DFT-PBEsol gives Ti6Al2C (P4/mmm) a formation enthalpy of -0.47 eV/atom.
DFT-r2SCAN gives Zn2SnSe4 (I-42m) a formation enthalpy of -0.65 eV/atom.
DFT-r2SCAN predicts that BaMgAs2 (P-6m2) has a formation enthalpy of -0.88 eV/atom.
vdW-DF3-opt2 predicts that V3Se2 (I4/mmm) (remark: doubtful: it includes the strain energy of another functional's geometry) has a formation enthalpy of -0.53 eV/atom.
DFT-r2SCAN predicts that Na2Li2HfO4 (C2/m) has a formation enthalpy of -2.53 eV/atom.
DFT-HSE06 gives GeSi8C (R3m) a formation enthalpy of 0.22 eV/atom.
r2SCAN+D3(BJ) predicts that HfZrTiS2Se4 (Cm) has a formation enthalpy of -1.57 eV/atom.
r2SCAN+rVV10 predicts that WFe2 (Fd-3m) has a formation enthalpy of 0.15 eV/atom.
DFT-HSE06 gives VMoAs2 (P-3m1) a formation enthalpy of -0.45 eV/atom.
DFT-HSE06 gives WMoRh2 (I4/mmm) (remark: doubtful: it includes the strain energy of another functional's geometry) a formation enthalpy of -0.23 eV/atom.
SCAN+rVV10 predicts that Ca2YS3 (P-3m1) has a formation enthalpy of -2.45 eV/atom.
MACE-MPA-0 (machine-learned potential) predicts that tellurium(IV) oxide (TeO2) (Aea2) (remark: doubtful: it includes the strain energy of another functional's geometry) has a formation enthalpy of -0.90 eV/atom. Experimentally, TeO2 (P43212) has a formation enthalpy of -322.7 kJ/mol (298.15 K).
DFT-HSE06 predicts that LiSrP (P63/mmc) has a formation enthalpy of -1.08 eV/atom.
DFT-HSE06 predicts that TaNb2Co6Cu3 (Immm) has a formation enthalpy of 0.23 eV/atom.
MS2 gives Mg2IrPtCu4 (I4/mmm) (remark: doubtful: it includes the strain energy of another functional's geometry) a formation enthalpy of -0.21 eV/atom.
r2SCAN+rVV10 gives CoC2N2SeS (Cm) a formation enthalpy of 0.16 eV/atom.
PET-MAD-S 1.6 (machine-learned potential) gives BaAgBiSe3 (P21/m) a formation enthalpy of -1.04 eV/atom.
DFT-PBEsol predicts that AlAsS4 (I-4) has a formation enthalpy of -0.42 eV/atom.
DFT (LDA) gives Sc2GaN3 (Immm) a formation enthalpy of -1.64 eV/atom.
DFT-r2SCAN gives potassium metaaluminate (KAlO2) (I-42d) a formation enthalpy of -2.81 eV/atom. Experimentally, KAlO2 (Pbca) has a formation enthalpy of -1141 kJ/mol (298 K).
GAM gives WTaNbAl9 (Fmm2) a formation enthalpy of -0.28 eV/atom.
OFR2 predicts that TiRhSi (P63/mmc) has a formation enthalpy of -0.86 eV/atom.
DFT-PBEsol predicts that Mo2Sn3Pb (Fmm2) has a formation enthalpy of 0.06 eV/atom.
rSCAN gives BeHgCdTe3 (Imm2) (remark: doubtful: it includes the strain energy of another functional's geometry) a formation enthalpy of -0.35 eV/atom.